Simulation summary

1. Fe4 Ga1 Ti3 (#123): r2SCAN meta-GGA unit cell dimension a 2.930 angstrom, c 11.55 angstrom, density ρ 7.311 g/cm3, avg. NN distance r_NN 2.511 angstrom, minimum first-shell coordination distance d_min of Ga 2.510 angstrom, longest Ga–X distance (X = first-shell neighbor) 2.930 angstrom
2. Ag2 Hg1 S4 Si1 (#31), -4.5% biaxial strain in the (001) plane: r2SCAN meta-GGA theoretical E_gap 0.8 eV
3. GeSe2 (Fdd2), -2.4% biaxial strain in the (100) plane: r2SCAN meta-GGA volume 29 Å³ per atom
4. RbAuH2S2 (Pm): r2SCAN meta-GGA (remark: doubtful) direction-averaged hole mass m_h (harmonic mean) 1.902 m_0
5. Cs2AuH5 (I4mm), -1% biaxial strain in the (001) plane: r2SCAN meta-GGA volume 23 Å³ per atom
6. Ir1 Ru2 Ti3 (#139), +1.2% biaxial strain in the (001) plane: DFT (PBEsol) volume 14 Å³ per atom
7. Ag2 Hf1 O6 W1 (#146): DFT-LDA (remark: doubtful: it includes the strain energy of another functional's geometry) E_form -2.1 eV atom⁻¹
8. La6In2SnGe (F222): r2SCAN meta-GGA density ρ 6.669 g/cm3, avg. NN distance r_NN 3.166 angstrom, unit cell dimension a 7.468 angstrom, b 9.791 angstrom, c 17.09 angstrom, average distance from the Sn site to its 8 nearest neighbors 3.276 angstrom
9. Cu1 Nb1 O3 (#14), +1% biaxial strain in the (001) plane: DFT (PBEsol) volume 11 Å³ per atom; vs observed: unstrained Cu1 Nb1 O3 (C2/m): volume 13.54 Å³/atom (diffraction)
10. Hg1 Pb1 S2 (#123): BEEF-vdW volume 25 Å³ per atom
11. Mo1 Ni4 (#87): HISS+SOC volume 11 Å³ per atom; vs observed: volume 11.66 Å³/atom (diffraction)
12. Sr2HfZrSb4 (P2/m): PET-MAD-S 1.6 (machine-learned potential) (remark: without LO-TO splitting) top zone-centre optical mode 176 cm⁻¹
13. C₈H₁₈As₂O₄ (#12), at 2 GPa: HSE06+BSE lowest direct exciton binding energy 3.101 eV, spectral position of the lowest-energy bright exciton 4.310 eV
14. Ag1 Al1 Ga1 Pd5 (#107): DFT (PBEsol) E_form -0.5 eV atom⁻¹
15. Mo1 O6 Sr3 (#14): HSE06 hybrid DFT theoretical E_gap 3.7 eV
16. U2Ni2In (P4/mbm), +2.4% biaxial strain in the (001) plane: PET-OMat-S (machine-learned potential) elastic strain energy 4.122 meV per atom, average in-plane stress (σ_xx + σ_yy)/2 (tensile > 0) 1.182 GPa
17. CsCl-type CsBr (Pm-3m), -2.4% biaxial strain in the (110) plane: vdW-DF2 theoretical min. direct gap 4.156 eV; vs observed: unstrained CsBr (CsCl type, Pm-3m): band gap 7.3 eV (mostly low-temperature values)
18. Cu4 Pt3 (#160), +2% biaxial strain in the (0001) plane, other dimensions held: r2SCAN meta-GGA theoretical E_gap 0.0 eV
19. Mo5 Nb1 Ti2 (#131): DFT (PBEsol) theoretical E_gap 0.0 eV
20. Cd1 O6 Si2 Zn1 (#156): MACE-MPA-0 (machine-learned potential) (remark: without LO-TO splitting) top zone-centre optical mode 947 cm⁻¹
21. As2 Ni1 O9 Sr3 (#164), on the lattice of Sr3NiSb2O9: optB88-vdW density of states within about 0.4 eV of the Fermi energy 0.489 states/eV per atom, spin polarization P close to the Fermi level -39.18 %, max. atomic spin moment m_s 1.567 Bohr magnetons
22. Zn2GeVAs4 (I-42m): HSE06 hybrid DFT (remark: not the ground state) max. atomic spin moment m_s 1.310 Bohr magnetons
23. Co1 Pd1 Pt1 Si3 (#99): r2SCAN meta-GGA density of states within about 0.2 eV of the Fermi energy 0.472 states/eV per atom
24. Ge5 Nb1 Si1 Ti2 (#5): HSE06 hybrid DFT volume 15 Å³ per atom